DFT results

C<sub>2</sub>LiNa (Imm2, orthorhombic), (010)-plane biaxial strain: +3%, cell clamped out of plane / B3LYP / calculated band gap: 5.3 eV
chalcopyrite copper gallium selenide (I-42d, tetragonal) / hybrid DFT (HSE06) / calculated band gap: 1.3 eV; vs experiment: band gap 1.71 eV (chalcopyrite)
PtNi4Zn5 (C2/m), -3% uniaxial strain along [100] / DFT (PBEsol) / calculated band gap: 0.0 eV
GeS (germanium monosulfide) (Pnma, orthorhombic), at the lattice parameters of GeSe / hybrid DFT (HSE06) / calculated band gap: 2.1 eV; vs experiment: unstrained GeS (B16, Pnma): band gap 1.77 eV
GaN<sub>3</sub>ScY (Pm, monoclinic) / DFT (PBE) / calculated band gap: 1.1 eV
Li4PCl (R-3m), -4.5% biaxial strain in the (0001) plane / HSE06@PBE / calculated band gap: 1.4 eV
Si<sub>4</sub>TiW (F222, orthorhombic) / DFT-LDA / calculated band gap: 0.0 eV
rutile germania / GW (G₀W₀@PBE) / calculated band gap: 3.1 eV; vs experiment: band gap 4.68 eV (rutile, 10 K, optical absorption)
Ag<sub>3</sub>P<sub>7</sub>Sn (P2<sub>1</sub>/m, monoclinic), (001)-plane biaxial strain: +3%, cell clamped out of plane / HSE06@PBE (remark: doubtful: the k-points may have missed a band edge, or a crossing of bands) / calculated band gap: 1.3 eV
rock-salt PbSe (Fm-3m), +1% biaxial strain in the (001) plane / DFT (PBEsol) / calculated band gap: 0.3 eV; vs experiment: unstrained PbSe (halite, Fm-3m): band gap 0.27 eV
Nb2WMoS8 (Pmm2), +2% uniaxial strain along [100] / GFN1-xTB (tight binding) / calculated band gap: 0.0 eV
MgCl<sub>2</sub> (magnesium dichloride) (P4<sub>2</sub>/mnm, tetragonal) / GW (G₀W₀@LDA) / calculated band gap: 7.1 eV; vs experiment: MgCl2 (R-3m): band gap 9.2 eV
As<sub>2</sub>PbSi (R3m, rhombohedral) / PBE+D3 / calculated band gap: 0.0 eV
HgCd2S3 (P63mc) / PBE0@PBE / calculated band gap: 1.9 eV
AlGaO<sub>6</sub>Sc<sub>2</sub> (Cm, monoclinic), -3% [010] uniaxial strain / DFT (PBE) / calculated band gap: 2.8 eV
Ge<sub>2</sub>Si (P3m1, trigonal), +1% [11-20] uniaxial strain / DFT (PBEsol) / calculated band gap: 0.0 eV